DFT results

crystal & space group & system & lab value & theory & remark & result \\
\hline
ClSbSn2(11-20) surface & R-3m & 9.0 Å thick film & - & HSE06 & doubtful: the step to a band edge, which was taken from another method's bands, may not hold here & calculated minimum direct energy gap 0.573 eV \\
AuScSi(11-20) surface & P-6m2 & 8.4 Å thick film & - & PBEsol & - & workfunction 4.41 eV \\
Cd3SeTe2 & P3m1 & neutral missing Te atom (site 4 of 4), 36-site supercell, all Δμ = 0 relative to the elemental phases & - & SevenNet-l3i5 (machine-learned potential) & - & formation enthalpy 2.38 eV \\
Hf2TaNbN4 & P3m1 & neutral Ta-on-Nb antisite, 32-atom cell & - & PBEsol & - & mean density of states in a window of roughly ±0.4 eV centred on E_F 0.266 states/eV per atom \\
HfZrZn2 & P4mm & (110) surface, 8.7 Å film & - & MACE-MPA-0 (machine-learned potential) & - & surface energy γ 1.36 J/m^2 \\
Mo2Nb2W & I4/mmm & - & - & PBE & - & lowest ω_opt(Γ) (< 0 if imaginary) 100.0 cm-1 \\
CaPd5Se & P4/mmm & Zn-for-Ca substitution, 1 of 4 replaced & - & r²SCAN & - & ΔE_sub 0.90 eV \\
orthorhombic iridium monosilicide & - & - & a = 5.546 Å (powder, on the paper's own axes) & PBE & - & length of lattice vector a 5.575 angstrom; b lattice parameter 3.275 angstrom; lattice parameter c 6.315 angstrom \\
tetragonal tungsten disilicide(001) surface & - & 7.9 Å thick film & - & PBE & - & mean density of states in a window of roughly ±0.2 eV centred on E_F 0.594 states/eV per atom \\
CdHg2Se6Zn3(010) surface & Cm & 19.0 Å thick film & - & PBE & - & average distance from each atom to its closest neighbor 2.515 angstrom; slab thickness d between the centres of the outermost atoms 17.60 angstrom; closest atom–atom distance 2.424 angstrom \\
InAlSb2 & P-4m2 & Te substituting for Sb, 1 in 16 & - & PBE & doubtful: it includes the strain energy of another functional's geometry & ΔE_sub -0.06 eV \\
Ba2PbO4 (barium orthoplumbate) & Pbam & - & - & MACE-MPA-0 (machine-learned potential) & - & formation energy from the elements -2.07 eV/atom \\